compound & symmetry & case & theory & remark & result & measured \\
\hline
tetragonal tungsten silicide & - & molybdenum at the tungsten position (MoW), -3.6% biaxial strain in the (001) plane, 1/9 doping & PET-OMAD-S (machine-learned potential) & - & substitutional energy -0.53 eV & - \\
B$_{4}$P$_{3}$N & P$\bar{4}$3m & - & PBE0 & - & theoretical bandgap energy 2.09 eV & - \\
indium metal (In) & P6$_{3}$/mmc & - & PBEsol & - & mean density of states in a window of roughly ±0.2 eV centred on E$_{F}$ 0.487 states/eV per atom & - \\
MgMnGe & P4/nmm & (001) facet, film thickness 19.3 Å & PBEsol & - & mean nearest-neighbor separation 2.556 Å; z$_{max}$ − z$_{min}$ of the slab's atomic positions 17.00 Å; minimum nearest-neighbour distance 2.445 Å & - \\
PtAuSn$_{2}$ & P$\bar{3}$m1 & gallium at the tin position (GaSn), 1 out of 18 & PBE & - & unit-cell edge length a 4.268 Å; cell length c 5.583 Å; mean dopant-site bond length (CN = 6) 2.737 Å; relative variation of the volume per atom -0.961 % & - \\
titanium (Ti) & - & slab cut parallel to the (10$\bar{1}$0) plane, thickness ≈ 13 Å, Co substituted for the outermost Ti & PBE & - & mean density of states in a window of roughly ±0.2 eV centred on E$_{F}$ 1.183 states/eV per atom & - \\
demicheleite-(Br) (BiSBr) & Pnma & neutral S vacancy, 24-atom cell & HSE06@PBE & - & theoretical maximum gap around the Fermi energy 2.087 eV; theoretical energy separation between the highest filled and lowest empty states 2.087 eV & undoped BiSBr (Pnma): band gap 1.95 eV (experimental value quoted from Springer Materials) \\
NaCl-type rubidium bromide & - & neutral interstitial lithium atom (Li$_\text{i}$), 32-atom cell, Br-rich growth conditions & rSCAN & doubtful: it includes the strain energy of another functional's geometry & formation enthalpy 1.44 eV & - \\
Al$_{4}$P$_{3}$As & R3m & - & PBE+D3 & - & CBM effective mass 0.33 m_e & - \\
thallium hexachlorostannate (Tl$_{2}$SnCl$_{6}$) & Fm$\bar{3}$m & (111) facet, film thickness 5.9 Å & LDA & - & conduction band minimum below the vacuum level 5.12 eV & - \\
PbCdSSe & R3m & (11$\bar{2}$0) facet, film thickness 6.1 Å & HSE06@PBE & - & theoretical direct gap E$_{g}$,dir 2.719 eV & - \\
MnCoFe$_{3}$Ni$_{3}$ & P$\bar{4}$m2 & - & PBE & - & theoretical bandgap energy 0.00 eV & - \\
Hf2Ta3C5 & R-3m & - & r2SCAN & - & formation energy from the elements -0.95 eV per atom & - \\
TiAl$_{2}$ & Cmcm & neutral titanium vacancy (VTi), 36-atom cell, Ti-rich growth conditions & PBEsol & - & formation enthalpy 2.19 eV & - \\
niobium(IV) selenide (NbSe$_{2}$) & - & neutral selenium vacancy (VSe) in a sheet, cell size N$_{atoms}$ = 36 & PBE & - & mean density of states in a window of roughly ±0.4 eV centred on E$_{F}$ 0.369 states/eV per atom & - \\
Co$_{2}$NiSi$_{6}$ & P$\bar{3}$m1 & - & r2SCAN & - & cell volume per atom 12.6 Å³ per atom & - \\
B4Sb3P & P-43m & - & PBE+D3(BJ) & - & energy of mixing ΔE$_{mix}$ (reference states: BP and BSb, both in space group F$\bar{4}$3m) 86.72 meV atom⁻¹ & - \\
titanium(III) nitride (TiN) & - & neutral titanium vacancy (VTi), 32-atom cell, N-rich growth conditions & PET-MAD-S 1.6 (machine-learned potential) & - & formation enthalpy -0.72 eV & - \\
lithium fluoride (LiF) & - & (110) facet, film thickness 4.3 Å & HSE06@PBE & - & conduction band minimum below the vacuum level 0.99 eV & LiF (Fm-3m): electron affinity 1 eV (nanostructure, 15 nm nanocrystalline film on Si(001), not epitaxial, (e) \\
CV2 & P-3m1 & - & rev-vdW-DF2 & - & mean density of states in a window of roughly ±0.4 eV centred on E$_{F}$ 0.626 states/eV per atom & - \\
rutile-type rhodium(IV) oxide & - & - & PBE & - & unit-cell edge length a 4.528 Å; cell length c 3.110 Å & a = 4.489, c = 3.09 Å (rutile) \\
MgZnO2 & Cm & (010) surface, 8.2 Å film & LDA & - & γ$_{surf}$ 1.63 J/m^2 & - \\
ScSbSe$_{2}$Te & R3m & - & SCAN & doubtful: it includes the strain energy of another functional's geometry & formation energy from the elements -0.86 eV per atom & - \\
A15 Mo$_{3}$Os & - & neutral osmium vacancy (VOs), cell size N$_{atoms}$ = 32 & r2SCAN & - & mean density of states in a window of roughly ±0.4 eV centred on E$_{F}$ 0.927 states/eV per atom & - \\
TaNb$_{2}$CN$_{2}$ & Imm2 & (010) facet, film thickness 6.6 Å & r2SCAN & doubtful: it includes the strain energy of another functional's geometry & γ$_{surf}$ 1.50 J/m^2 & - \\
Na$_{2}$CuP & Cmcm & carbon at the phosphorus position (CP), 1 out of 8 & MACE-MPA-0 (machine-learned potential) & - & substitutional energy 3.99 eV & - \\
MoSTe & P$\bar{3}$m1 & arsenic at the sulfur position (AsS), -0.8% biaxial strain in the (0001) plane (indexed on the ordered cell), 1 in 8 & PBE+D3(BJ) & - & substitutional energy 1.58 eV & - \\
rutile tin(IV) oxide & P4$_{2}$/mnm & (001) facet, film thickness 9.6 Å & PW91 & - & conduction band minimum below the vacuum level 5.96 eV & SnO2 (P42/mnm): electron affinity 4.8 eV \\
zinc-blende aluminum monophosphide & F$\bar{4}$3m & - & PBE & - & longitudinal acoustic velocity (polycrystalline average) 7.902 km/s; v$_{t}$ (polycrystal) 4.509 km/s; θ$_{D}$^el 540.1 K & Debye temperature 687 K (300 K) \\
In2GaAlO6 & P-6m2 & neutral O vacancy (next to 3 Ga), 30-atom cell & PBE0@PBE & - & theoretical maximum gap around the Fermi energy 2.934 eV; theoretical energy separation between the highest filled and lowest empty states 2.934 eV & - \\
Mo$_{2}$WS$_{3}$Se$_{3}$ & - & nanosheet & HSEsol & doubtful & conduction band minimum below the vacuum level 4.24 eV & - \\
HfSn$_{2}$GeO$_{8}$ & P2/m & - & PBEsol & - & cell volume per atom 11.5 Å³ per atom & - \\